PBEsol predicts that CrWB4 [P6/mmm] has a density of states within about 0.4 eV of the Fermi energy of 0.566 states/eV per atom, an electron spin polarization in an energy window around EF of 26.62 % and a largest local spin magnetic moment μ_spin of 1.197 μB.
MVS gives DyNb2Al4 [I4/mmm] a magnetic moment per atom of 0.71 μ_B/atom.
SevenNet-l3i5 (machine-learned potential) gives CaBAsO5 [P3121] an average volume per atom of 12.0 Å³ per atom.
r2SCAN predicts that Mn3WO6 [R-3] (remark: not the ground state) has a harmonic mean of the directional hole effective masses of 2.402 m0 and a largest local spin magnetic moment μ_spin of 4.492 μB. Experimentally, Mn3WO6 (Ni3TeO6-type, R3) has an ordered moment of 4.4 μB (for Mn, 5 K, neutron powder diffraction).
r2SCAN predicts that Hg2ZnSe3 [P-3m1] has an E_form of -0.23 eV/atom.
evGW0@r2SCAN gives SnSi5N8 [I-4] (on the lattice of GeSi5N8) a calculated min. direct gap of 5.993 eV.
HSE06 gives CaZrSiGeO7 [P1] (biaxially strained by -0.8% in the (001) plane) a calculated min. direct gap of 6.550 eV, a ΔE vs. the undeformed cell of 1.318 meV/atom and a mean in-plane normal stress in the tension-positive convention of -1.818 GPa.
PET-MAD-S 1.6 (machine-learned potential) gives Mg4Sn3GeAs8 [P1] an E_form of -0.38 eV/atom.